Computed values

MgCu₂Al (C2/m, monoclinic) by PBEsol -> lattice constant a 6.028 Å, lattice constant b 6.004 Å, lattice constant c 3.033 Å, density 5.395 g/cm³, mean distance to the nearest neighbour 2.612 Å, mean distance from Al to its 12 nearest neighbours 2.744 Å
AsSeCl (R3m, rhombohedral) by PBEsol+D3(BJ) -> electron effective mass 0.25 electron masses
Ta₂AsP (Imm2, orthorhombic) by r²SCAN (remark: doubtful) -> electron-phonon coupling constant λ 0.044, electrons' mean free path at 300 K 49.35 nm
NbPt2 (P6/mmm), at 12 GPa by PET-OMAD-S (machine-learned potential) -> volume 15 Å³ per atom; vs measured: NbPt2 (Immm) at ambient pressure: volume 15.60 Å³/atom (diffraction)
LiCd₂GaS₄ (I4̄2m, tetragonal) by HSE03 -> lowest optical phonon at the zone centre (negative if imaginary) 68.81 cm⁻¹
Zr₃NbCN₃ (Amm2, orthorhombic) by PET-MAD-S 1.6 (machine-learned potential) -> volume 12 Å³ per atom
VSi (P2₁3, cubic) by OFR2 (remark: doubtful: it includes the strain energy of another functional's geometry) -> formation energy -0.4 eV per atom
CuMg3Zn2 (Amm2) by r²SCAN+D4 (remark: doubtful: it includes the strain energy of another functional's geometry) -> formation energy -0.1 eV per atom
MgCd5S3Se3 (P3m1) by PBEsol -> bulk modulus 55 GPa
wurtzite MgSe (P6₃mc, hexagonal) by PET-OMat-S (machine-learned potential) -> lowest optical phonon at the zone centre (negative if imaginary) 57.19 cm⁻¹
BaMg2AgAu (I4mm) by LDA -> computed band gap 0.0 eV
HfZr3N (Pm-3m) by SCAN -> volume 19 Å³ per atom